Simulation summary

Task: estimate the PBEsol result for triclinic VGaC2 (P1) (remark: doubtful).
Answer: lattice parameter along the a axis 3.279 Å and length of lattice vector b 5.569 Å

Task: estimate the r2SCAN result for the monoclinic Fe6Mn (1 0 0) surface (C2/m) (thickness t = 13.1 Å).
Answer: mean density of states in a window of roughly ±0.2 eV centred on E_F 0.772 states/eV per atom, spin polarization around the Fermi energy -10.85 % and maximum atom-resolved spin moment 2.933 μ_B

Q: What does EAM (force field) give for rhombohedral Ag3Au (R-3m)?
A: The volume is 17 Å3/atom.

Q: What does LDA give for ScGaO3 (R3c)?
A: The E_f is -3.0 eV atom⁻¹.

Task: estimate the optB86b-vdW result for the Mo (1 1 0) surface (thickness t = 11.2 Å).
Answer: mean density of states in a window of roughly ±0.2 eV centred on E_F 0.849 states/eV per atom

Task: estimate the PBEsol result for the trigonal ZnHgTe2 (11-20) surface (P3m1) (thickness t = 4.5 Å).
Answer: IP 5.5 eV

Task: estimate the r2SCAN result for magnesium replacing silver in cubic SnAgLi2 (F-43m) (on 1 of 8 sublattice sites).
Answer: lattice parameter along the a axis 6.563 Å, mean dopant-site bond length (CN = 8) 2.918 Å and relative change in volume per atom 1.331 %

Q: What does PBEsol give for neutral carbon in an interstitial position in orthorhombic CrSr2O4Cl (Pbcm) (32-atom host supercell)?
A: The total spin moment per cell is 6 μ_B and the maximum atom-resolved spin moment is 1.337 μ_B.

Task: estimate the r²SCANh result for a neutral sulfur vacancy (next to 3 Ti) in trigonal SnTiS4 (P-3m1) (24-atom host supercell).
Answer: calculated maximum gap around the Fermi energy 0.468 eV, calculated electronic gap between occupied and empty levels 0.000 eV, total spin moment per cell 2 μ_B and maximum atom-resolved spin moment 0.589 μ_B

Q: What does HSE06@PBE give for the (110) surface of zinc-blende ZnS (F-43m) (9.5 Å film)?
A: The calculated energy band gap is 3.5 eV.
Measurements on bulk ZnS (sphalerite, F-43m) find a band gap of 3.7 eV (0 K).

Task: estimate the r2SCAN result for orthorhombic ZnCd3Te3Se (Amm2).
Answer: reciprocal of the direction-averaged inverse hole effective mass 0.223 m_0 and mixing energy relative to Cd3ZnTe4 and Cd3ZnSe4 in the Amm2 structure -1.552 meV per atom

Q: What does SevenNet-l3i5 (machine-learned potential) give for the tetragonal Cu2SrGe2 (1 0 0) surface (I4/mmm) (thickness t = 8.4 Å)?
A: The surface energy σ is 0.8 J m⁻².

Q: What does r2SCAN give for monoclinic In5Ag4Au2Sn (Cm)?
A: The volume is 21 Å3/atom.

Q: What does LDA give for the monoclinic Ge2SiC3 (0 1 0) surface (Cm) (thickness t = 8.0 Å) (remark: doubtful: it includes the strain energy of another functional's geometry)?
A: The surface energy σ is 1.7 J m⁻².

Task: estimate the PBE result for the orthorhombic IrYC2 (0 1 0) surface (Amm2) (thickness t = 11.6 Å).
Answer: mean density of states in a window of roughly ±0.2 eV centred on E_F 0.182 states/eV per atom

Task: estimate the PBEsol result for a neutral phosphorus antisite on the gallium site (site 2 of 2) in monoclinic Ga2In3P3Sb2 (Cm) (30-atom host supercell).
Answer: calculated electronic gap between occupied and empty levels 0.000 eV

Q: What does PW91 give for the orthorhombic ZrHfSi2 (1 0 0) surface (Pmn2_1) (thickness t = 7.5 Å)?
A: The work function φ is 3.4 eV.

Task: estimate the PBE result for a neutral silicon antisite on the germanium site (site 5 of 5) in trigonal SnGe5Si2 (P3m1) (32-atom host supercell).
Answer: mean outward relaxation of the nearest neighbours around the defect -0.037 Å and maximum host-atom displacement 0.046 Å

Q: What does PBEsol give for the tetragonal MoGeSi (1 1 0) surface (I4mm) (thickness t = 6.9 Å)?
A: The work function φ is 4.3 eV.

Task: estimate the PBEsol result for the (100) surface of In5P3Sb2 (Imm2) (8.6 Å film).
Answer: IP 4.9 eV

Q: What does rVV10 give for antimony replacing lead in orthorhombic PbSnSSe (Pmc2_1) (12.5% Sb doping)?
A: The lattice parameter along the a axis is 4.280 Å, the length of lattice vector b is 4.376 Å, the c lattice constant is 11.90 Å, the mean dopant-site bond length (CN = 6) is 3.021 Å and the relative change in volume per atom is -0.558 %.

Task: estimate the PBE result for CaBe2Ge2-type Ni2LaAs2.
Answer: lattice parameter along the a axis 4.273 Å and c lattice constant 9.487 Å
Experimentally, it has c = 9.47 Å (tetragonal CaBe2Ge2-type, diffraction).

Q: What does r2SCAN give for the ilmenite TiCdO3 (10-11) surface (thickness t = 17.3 Å) (remark: doubtful: it includes the strain energy of another functional's geometry)?
A: The surface energy σ is 1.2 J m⁻².

Q: What does LDA give for a 2D sheet of In2TeS (remark: doubtful: it includes the strain energy of another functional's geometry)?
A: The ΔE_mix vs. isostructural 2D InTe and 2D InS is 11.20 meV per atom.

Task: estimate the SevenNet-0 (machine-learned potential) result for tetragonal AlIn2P3 (I-4m2).
Answer: volume 24 Å3/atom

Task: estimate the PBEsol result for a neutral indium vacancy (site 2 of 3) in trigonal Al2In3ScN6 (P3m1) (36-atom host supercell).
Answer: total spin moment per cell 2.991 μ_B and maximum atom-resolved spin moment 0.499 μ_B

Task: estimate the LDA result for the (010) surface of MgCdZn2Te4 (Cm) (4.4 Å film).
Answer: IP 5.7 eV

Q: What does r2SCAN give for cubic NiO (Fm-3m) (remark: not the ground state)?
A: The net magnetic moment μ is 1.0 μ_B/atom.

Q: What does LDA give for the (10-10) surface of wurtzite ZnSe (P63mc) (3.5 Å film)?
A: The IP is 6.0 eV.
Experimentally, ZnSe (phase not stated) has an ionisation energy of 6.82 eV (photothreshold).

Task: estimate the PET-OMat-S (machine-learned potential) result for the (010) surface of NbMo (Cmmm) (4.6 Å film).
Answer: surface energy σ 2.4 J m⁻²

Q: What does LDA give for Mg2Zn2Si4P5N3 (P1) (remark: doubtful: it includes the strain energy of another functional's geometry)?
A: The mixing energy relative to MgZnSi2N4 and MgZnSi2P4 in the P21 structure is 108.7 meV per atom.

Q: What does PBEsol give for a 2D sheet of VTiO4?
A: The calculated energy band gap is 0.0 eV.